DFT results

r2SCAN+D3(BJ)+SOC run on La₄Y₂Ge₃Se₃ in C2/m (remark: doubtful: it includes the strain energy of another functional's geometry) finished: energy of formation = -1.66 eV/atom
GGA-PBEsol run on AgHg5Cu in I4mm finished: density of states within about 0.2 eV of the Fermi level = 0.329 states/eV per atom
PET-OMat-S (machine-learned potential) run on Sc₄BiSe₃ in Pmmm, [010] axis strained uniaxially by -1.2% finished: energy relative to the unstrained cell = 1.649 meV/atom, uniaxial stress, positive in tension = -1.999 GPa
HSE run on CaPt₂As in I4̄2d finished: energy of formation = -0.69 eV/atom
r²SCAN run on Tl₂PBi in I4̄2d finished: density = 7.982 g/cm³, mean distance to the nearest neighbour = 2.728 Å, lattice constant a = 6.506 Å, lattice constant c = 12.75 Å, mean distance from the Tl site to its 4 nearest neighbours = 2.808 Å
HSE run on Cs₂SnPbSe₆ in P1, biaxial ε_∥ = +2%, (001) plane (remark: doubtful: it relaxed to a cell whose proportions differ from the given one's by over 8%) finished: calculated band gap = 1.43 eV
DFT-LDA run on MnFe₂In in P4/mmm (remark: without LO-TO splitting) finished: top optical phonon = 290 cm-1
r2SCAN+rVV10 run on Hf₃Zr₃PtLi in R3 finished: energy of formation = -0.09 eV/atom
r²SCAN run on Sr₂Rh₄NiP₃ in P4̄m2, biaxial ε_∥ = +2%, (100) plane finished: net moment = 0.09 μB/atom
optB88-vdW run on cubic SrTiO₃, biaxial ε_∥ = +2.4%, (111) plane finished: calculated smallest direct gap = 1.923 eV; vs lab value: unstrained SrTiO3 (cubic perovskite, Pm-3m): smallest direct gap 3.77 eV (single crystal, 300 K, spectroscopic ellipsometry)
HSE06+D3(BJ) run on C₂H₆Hg₂O₆S₂ in C2/c, pressure: 4.5 GPa (remark: doubtful) finished: hole mass (harmonic mean over directions) = 1.340 m_e
HSE06+D3(BJ) run on α-tetrathiafulvalene (C6H4S4) in P21/c, +1.5% biaxial strain in the (001) plane, other dimensions held finished: calculated band gap = 2.27 eV
SCAN run on SrZrPI in R3m (remark: doubtful: the average over energy may be far from the value at the Fermi level itself, and can even change the other way) finished: density of states within about 0.2 eV of the Fermi level = 0.413 states/eV per atom
HSE run on Ca₂Cu₂ZnO₂S₂ in I4/mmm, biaxial ε_∥ = +3%, (100) plane finished: calculated band gap = 2.13 eV
PET-OMat-S (machine-learned potential) run on Cu₂CoHfSe₄ in I4̄2m finished: bulk modulus = 66 GPa
GGA-PBEsol run on Sc2SbSe in R-3m, -1.2% biaxial strain in the (11-20) plane finished: volume = 21.6 Å³/atom
SevenNet-0 (machine-learned potential) run on Mn₃PdNi₄ in I4/mmm (remark: doubtful: it relaxed to a cell whose proportions differ from the given one's by over 8%) finished: energy of formation = -0.09 eV/atom
HSE run on Ga6BAs7 in R3m, on the lattice of Al6BAs7 finished: calculated band gap = 0.64 eV
HSE run on MgC₂ in P4₂/mnm finished: calculated band gap = 3.79 eV
GGA-PBEsol run on PuOs₂Sn₂ in I4/mmm finished: density of states within about 0.2 eV of the Fermi level = 2.183 states/eV per atom, spin polarisation near the Fermi level = 67.02 %, largest spin moment on one atom = 5.175 μB
r2SCAN+D3(BJ) run on C₉H₅N in P1̄ finished: longest distance from C to its first shell of neighbours = 1.409 Å
r²SCAN run on Ca₂Ti₂O₅ in P4/mmm finished: density of states within about 0.2 eV of the Fermi level = 0.295 states/eV per atom, shear modulus (Hill average) = 77.34 GPa, Young's modulus (Hill average) = 199.0 GPa, elastic constant C11 = 335.1 GPa, elastic constant C12 = 168.8 GPa, elastic constant C13 = 71.93 GPa
DFT-LDA run on Ti₆CdSn in Pmm2 finished: calculated band gap = 0.00 eV
HSE run on VTaO₄ in P2/c finished: net moment = 0.33 μB/atom
GFN1-xTB (tight binding) run on ordered Hf₀.₅Ti₁.₅CN in Pmmm finished: bulk modulus = 216 GPa
GGA-PBEsol run on Ti₅Tl₃ in Cmmm finished: density = 9.597 g/cm³, mean distance to the nearest neighbour = 2.867 Å, lattice constant a = 7.751 Å, lattice constant b = 8.869 Å, lattice constant c = 4.291 Å, mean distance from the Tl site to its 12 nearest neighbours = 2.986 Å
HSE run on chalcopyrite CdSiAs₂, pressure: 2 GPa finished: volume = 23.3 Å³/atom
PBEsol+DMFT run on CsRbMnF₅ in Pmmm finished: largest lasting moment of a d shell in the paramagnet = 3.919 μB, largest instantaneous moment of a d shell = 3.969 μB
PET-OMat-S (machine-learned potential) run on La₄YZr₃Bi₂Sb₂ in C2 finished: lowest optical phonon at the zone centre (negative if imaginary) = 51.90 cm⁻¹
LAK run on Cs2ScI5 in P4/mmm, +1.5% uniaxial strain along [001], other dimensions held finished: calculated band gap = 2.20 eV
PET-OMat-S (machine-learned potential) run on Pt3Pd7 in Amm2 finished: volume = 15.3 Å³/atom
r²SCAN run on Ru₃Ni₂Cu in P3m1 finished: density of states within about 0.2 eV of the Fermi level = 1.000 states/eV per atom